Formula & Symmetry & Case & measured & Method & Remark & Result \\
\hline
triclinic Cd2Mg3ZnTe6 & P1, No. 1 & - & - & DFT-PBEsol & - & lowest ω_opt(Γ) (< 0 if imaginary) 32.31 1/cm; mean high-frequency relative permittivity 7.015; orientationally averaged refractive index in the long-wavelength limit 2.649 \\
Mg2SnGeP4 & I-4 & - & - & DFT-r2SCAN & doubtful & electron band mass 0.45 m_e \\
cubic WSe3 (tungsten triselenide) & Pm-3m, No. 221 & +2.4% biaxial strain in the (001) plane & - & GFN1-xTB (tight binding) & without LO-TO splitting & ω_max(Γ) 278 1/cm \\
monoclinic ordered Ga2Te2.5S0.5 & Cm, No. 8 & - & - & DFT-PBEsol & - & cell volume per atom 31.7 Å3/atom \\
orthorhombic BaTiMnBi2O & Pmmm, No. 47 & - & - & DFT-r2SCAN & doubtful & enthalpy of formation -1.18 eV per atom \\
TiNiAl2 & Cmcm & - & - & PET-OMat-S (machine-learned potential) & - & G_VRH 60.03 GPa; Young's modulus (Voigt–Reuss–Hill average) 156.1 GPa; νH 0.300; longitudinal wave velocity of the polycrystalline aggregate 6.780 km/s; aggregate shear-wave velocity VS 3.625 km/s; Debye temperature derived from elastic moduli 493.4 K \\
cubic CdAu2Sn & Fm-3m, No. 225 & - & - & WC & - & DOS within ~0.2 eV of EF 0.390 states/eV per atom; mean carrier speed at the Fermi energy 11.13 10⁵ m/s \\
trigonal ordered Ga0.25Al0.75As & P3m1, No. 156 & on the lattice of InAl3As4 & - & rev-vdW-DF2 & without LO-TO splitting & ω_max(Γ) 348 1/cm \\
rhombohedral Sr3Y4O9 & R3, No. 146 & - & - & rSCAN & doubtful: it includes the strain energy of another functional's geometry & enthalpy of formation -3.55 eV per atom \\
tetragonal NiCoS2 & P-4m2, No. 115 & - & - & r2SCAN+rVV10 & - & enthalpy of formation -0.44 eV per atom \\
HfRu2Cd & P4/mmm & - & - & DFT-PBEsol & - & C12 104.2 GPa; C13 168.7 GPa; C33 260.2 GPa; C44 115.0 GPa; max. atomic spin moment ms 0.258 Bohr magnetons; Drude ħω_p (rms average over x, y and z) 4.724 eV \\
tetragonal NiAu & P4/nmm, No. 129 & at 2 GPa & - & rMS-RPBEl & - & total magnetic moment per atom 0.32 μB/atom \\
SnSiO3 & R-3 & - & - & DFT-r2SCAN & - & lowest ω_opt(Γ) (< 0 if imaginary) 122.5 1/cm; directionally averaged lattice thermal conductivity κL at 300 K 20.58 W/m·K; phonon thermal conductivity perpendicular to the c-axis at 300 K 30.02 W/m·K; c-axis κ_lat at 300 K 1.694 W/m·K; orientation-averaged phonon thermal conductivity at 300 K for isotopically pure material 21.26 W/m·K \\
In2Se & P-3m1 & - & - & BEEF-vdW & - & DOS within ~0.2 eV of EF 0.179 states/eV per atom; mean carrier speed at the Fermi energy 5.711 10⁵ m/s \\
tetragonal Ti4AuCu & P4/mmm, No. 123 & on the lattice of Ti4NiCu & - & DFT-HSE06 & - & calculated band-gap energy 0.00 eV \\
trigonal TlGa3Al2P6 & P3m1, No. 156 & - & - & DFT-PBEsol & without LO-TO splitting & ω_max(Γ) 450 1/cm \\
Mg3Co2Ga & P4/mmm & - & - & DFT-PBEsol & - & total magnetic moment per atom 0.15 μB/atom \\
tetragonal ScBiSe & I4/mmm, No. 139 & - & - & DFT-HSE06 & - & lowest ω_opt(Γ) (< 0 if imaginary) -32.38 1/cm \\
rhombohedral NiCN2 (nickel carbodiimide) & R-3m, No. 166 & - & NiCN2 (P63/mmc): volume 9.98 Å³/atom (293 K, diffraction) & DFT-r2SCAN & - & cell volume per atom 9.8 Å3/atom \\
orthorhombic Na3PSe4 (sodium tetraselenophosphate) & Pmn21, No. 31 & - & - & PET-MAD-S 1.6 (machine-learned potential) & - & incompressibility 22 GPa \\
tetragonal Zr2AgGa & P4/mmm, No. 123 & - & - & LDA (VWN) & - & DOS within ~0.2 eV of EF 0.869 states/eV per atom; mean carrier speed at the Fermi energy 3.688 10⁵ m/s \\
Cs2NaLiMn2Te4 & C222 & - & - & PET-OMat-S (machine-learned potential) & not the ground state & G_VRH 9.25 GPa; Young's modulus (Voigt–Reuss–Hill average) 23.20 GPa; frequency of the highest optical mode at Γ in the computed cell 321.7 1/cm; energy of mixing ΔE_mix (reference states: CsLiMnTe2 and CsNaMnTe2, both in space group I-4m2) -3.196 meV atom⁻¹; νH 0.254; longitudinal wave velocity of the polycrystalline aggregate 2.538 km/s \\
tetragonal BaMgZrSe4 & P4/nbm, No. 125 & +0.8% biaxial strain in the (001) plane & - & DFT-PBEsol & - & lowest ω_opt(Γ) (< 0 if imaginary) 33.37 1/cm; mean high-frequency relative permittivity 5.394; orientationally averaged refractive index in the long-wavelength limit 2.322; ne − no -0.083 \\
trigonal Cd2MgSeTe2 & P3m1, No. 156 & - & - & DFT-PBEsol & - & cell volume per atom 31.7 Å3/atom \\